{"compound": "Cu2HgSiSeTe3", "space_group": "Cm", "system": "(010) facet, 4.3-Å-thick slab", "method": "r²SCAN+SOC", "remark": "doubtful: it includes the strain energy of another functional's geometry", "surface energy γ [J/m2]": 0.33}
{"compound": "ZnTe", "space_group": "P6422", "system": "Co substituting for Zn, 1 in 12", "method": "HSE06", "remark": "doubtful: it includes the strain energy of another functional's geometry", "ΔE_sub [eV]": 0.29}
{"compound": "Ba2AgIn7", "space_group": "P-4m2", "method": "r2SCAN", "unit-cell edge length a [Å]": 4.935, "cell length c [Å]": 12.04}
{"compound": "Ir3Rh", "space_group": "I4/mmm", "system": "(100) facet, 9.5-Å-thick slab", "method": "HISS", "calculated band gap [eV]": 0.00}
{"compound": "TaCo2Al", "space_group": "Fm-3m", "method": "r²SCAN+rVV10", "density of states N(E) averaged over approximately E_F ± 0.4 eV [states/eV per atom]": 0.218, "spin polarization around the Fermi energy [%]": 97.48, "maximum local spin moment [μB]": 1.163, "measured": "ordered moment 0.75 μB (for Co)"}
{"compound": "ordered In0.8Ga0.2As", "space_group": "I-4m2", "method": "r2SCAN", "unit-cell edge length a [Å]": 4.256, "cell length c [Å]": 30.15}
{"compound": "TaAg4", "space_group": "I4/m", "method": "SevenNet-0 (machine-learned potential)", "ΔH_f [eV/atom]": 0.32}
{"compound": "Y4AsSe3", "space_group": "Pm-3m", "system": "Y_i^0, 32-atom supercell", "method": "PBEsol", "density of states N(E) averaged over approximately E_F ± 0.4 eV [states/eV per atom]": 0.453}
{"compound": "Fe4CoPt3", "space_group": "C2/m", "system": "Ag_Pt (next to 4 Co and 8 Fe), on 1 of 12 sublattice sites", "method": "PBEsol", "ΔE_sub [eV]": 1.42}
{"compound": "MgCo2Sn", "space_group": "P4/mmm", "system": "Sb_Sn, on 1 of 8 sublattice sites", "method": "r2SCAN", "unit-cell edge length a [Å]": 4.170, "cell length c [Å]": 3.180, "average distance from the dopant site to its 14 nearest neighbors [Å]": 2.787, "volume change per atom [%]": -0.051}
{"compound": "Ti2Ga", "space_group": "Cmcm", "system": "Zr substituting for Ti (next to 4 Ga and 8 Ti), 1 in 24", "method": "r2SCAN", "ΔE_sub [eV]": 0.56}
{"compound": "Sn2Si2CGe3", "space_group": "Cmm2", "system": "P substituting for C (next to 4 Sn), 25% P", "method": "optB88-vdW", "density of states N(E) averaged over approximately E_F ± 0.4 eV [states/eV per atom]": 0.108}
{"compound": "ordered In0.5Al0.5N", "space_group": "Pna21", "system": "(010) facet, 10.0-Å-thick slab", "method": "AM05", "electron affinity χ [eV]": 3.92}
{"compound": "Sr3Cu4As4", "space_group": "P-3m1", "system": "neutral Sr vacancy (site 2 of 2), 33-atom cell", "method": "r2SCAN", "mean outward displacement of first-shell atoms from the defect site [Å]": -0.005, "largest atomic shift in the host crystal [Å]": 0.055}
{"compound": "LaAuO3", "space_group": "P21/m", "system": "(100) facet, 3.8-Å-thick slab", "method": "HSEsol", "calculated E_g^dir [eV]": 3.312}
{"compound": "CrRh3", "space_group": "P-6m2", "system": "Ni_Rh (next to 3 Cr and 9 Rh), on 1 of 27 sublattice sites", "method": "PBEsol", "density of states N(E) averaged over approximately E_F ± 0.4 eV [states/eV per atom]": 1.119}